Calculated properties

Al2 In1 O6 Sc1 (R3, #146) by GGA-PBE (remark: doubtful: it includes the strain energy of another functional's geometry) => ΔEf -2.69 eV/atom
double perovskite Ba2NiMoO6, neutral V(Ba) defect, relative to the pure elements, supercell of 30 atoms by GGA-PBE (remark: doubtful) => E_form 7.44 eV
SrAgSeF (P4/nmm), (100) surface, 4.2 Å film by GGA-PBE => electron affinity (EA) 3.38 eV
Nb1 Si4 W1 (P2_1/m, #11), (010)-oriented surface, thickness t = 6.9 Å by GGA-PBE => workfunction 4.30 eV
In1 S1, freestanding sheet by LAK => calculated largest energy gap near the Fermi level 2.536 eV, calculated E_gap (HOMO-LUMO) 2.536 eV
Al6 Co1 Pt3 (P3m1, #156), neutral V(Al) defect (site 1 of 6), supercell of 30 atoms by GGA-PBE => electronic DOS in a window of about ±0.4 eV centered on the Fermi energy 0.432 states/eV per atom
Ga1 In6 P7 (R3m, #160), neutral V(P) defect (site 2 of 7), relative to the pure elements, supercell of 42 atoms by AM05 (remark: doubtful: it includes the strain energy of another functional's geometry) => E_form 2.35 eV
TaNbN2 (Pc) by AM05 (remark: doubtful) => harmonic mean of the directional hole effective masses 0.167 m0
ordered Sc0.25Al0.75N (P3m1, #156), (11-20)-oriented surface, thickness t = 8.0 Å by GGA-PBEsol => E_vac − E_VBM 5.02 eV
S2 W1, neutral S(W) defect in a sheet, supercell of 36 atoms by GGA-PBE => E_vac − E_VBM 5.12 eV
Mo2 Re1 S8 Ti1 (Pmm2, #25), Se(S) defect (next to 2 Mo and 1 Ti), 1-in-16 replacement by PBE+D3(BJ) => a 3.194 angstrom, cell length b 11.74 angstrom, lattice parameter c 5.542 angstrom, avg. dopant–NN distance (3 neighbors) 2.527 angstrom, volume change per atom 1.253 %
CsCl-type TlI (Pm-3m), (110) surface, 8.9 Å film by DFT-LDA => E_vac − E_VBM 5.57 eV [measured: TlI (Cmcm): ionisation energy 5.6 eV (photoelectric emission)]
Ag1 In1 S2 (Fdd2, #43), neutral V(Ag) defect, -1% biaxial strain in the (110) plane, 32-atom supercell by DFT-LDA => calculated largest energy gap near the Fermi level 0.370 eV, calculated E_gap (HOMO-LUMO) 0.000 eV [measured: undoped Ag1 In1 S2 (chalcopyrite, I-42d): band gap 1.9 eV (298 K, low-temperature form)]
Ir1 O4 Sn1 (I4_1md, #109) by MACE-MPA-0 (machine-learned potential) => incompressibility 191 GPa
As1 In3 P2 (Imm2, #44), (010)-oriented surface, thickness t = 19.2 Å by PBE+D3(BJ) => E_vac − E_VBM 5.01 eV
Al4 In1 N6 Sc1 (Cm, #8), Pb(Al) defect (site 2 of 2), 1-in-12 replacement by GGA-PBEsol => a 5.685 angstrom, cell length b 9.872 angstrom, lattice parameter c 5.201 angstrom, avg. dopant–NN distance (4 neighbors) 2.253 angstrom, volume change per atom 3.850 %
Bi5SbTe9 (Cm), sheet, 2 layers by PBE0@PBE => calculated lowest direct bandgap 1.436 eV
Li3 S3 Sb1 (R-3, #148) by GGA-PBEsol => a 7.034 angstrom, lattice parameter c 19.14 angstrom, crystallographic density Dx 2.900 g/cm^3, mean nearest-neighbour (NN) spacing 2.466 angstrom, average distance from S to its 5 nearest neighbors 2.484 angstrom
PdNb2S6 (C2/m), sheet, 2 layers by DFT-LDA => workfunction 5.82 eV
Ge1 Hf1 O4 (Cmmm, #65) by PW91 => harmonic mean of the directional hole effective masses 1.739 m0
ordered HfGe0.5Si1.5N4 (Pm, #6) by HSE06@PBE => calculated band gap 3.57 eV
BC31, sheet by GGA-PBE (remark: doubtful) => maximum atom-resolved spin moment 0.025 μB
I2 Nb1 O1 (C2, #5) by r2SCAN+D3(BJ) => a 15.40 angstrom, cell length b 3.903 angstrom, lattice parameter c 7.530 angstrom, crystallographic density Dx 5.520 g/cm^3, mean nearest-neighbour (NN) spacing 2.332 angstrom, conventional-cell β 105.4 degrees [measured: a = 15.113, b = 3.939, c = 7.528 Å (single crystal, 296 K, single-crystal X-ray diffraction, on the paper's own axes)]
M'-type YTaO4, neutral V(Ta) defect, relative to the pure elements, supercell of 24 atoms by GGA-PBE => E_form 17.04 eV
Mg5Al3 (C2), Cd substituting for Mg (site 3 of 3), 10% Cd by LAK (remark: doubtful: the k-mesh, or the interpolation on it, may be too coarse) => electronic DOS in a window of about ±0.4 eV centered on the Fermi energy 0.351 states/eV per atom
Rh1 Si1 (P2_1/c, #14), (010)-oriented surface, thickness t = 9.2 Å by GGA-PBE => surface energy σ 1.70 J/m2
In1 O3 Sc1 (R3c, #161), (11-20)-oriented surface, thickness t = 10.8 Å by MACE-MPA-0+D3(BJ) (machine-learned potential) => surface energy σ 1.66 J/m2
Ge1 Ni1 Pt1 Si1 (P2_1, #4) by rev-vdW-DF2 => electronic DOS in a window of about ±0.4 eV centered on the Fermi energy 0.311 states/eV per atom
InAlSe3 (R32), (10-10) surface, 7.8 Å film by GGA-PBE => E_vac − E_VBM 5.69 eV
CdMgBr2I2 (Pmm2), Se substituting for I (next to 2 Cd), 1 in 8 by PBE+D3(BJ) => substitution energy 1.85 eV
Bi2 Co1 Mn1 Sb2 (Pm, #6) by GGA-PBEsol => electronic DOS in a window of about ±0.4 eV centered on the Fermi energy 0.590 states/eV per atom, spin polarisation of the electronic states near the Fermi level -18.72 %, maximum atom-resolved spin moment 3.269 μB
Ge2 Ta1 Ti1 (Amm2, #38) by GGA-PBEsol => incompressibility 156 GPa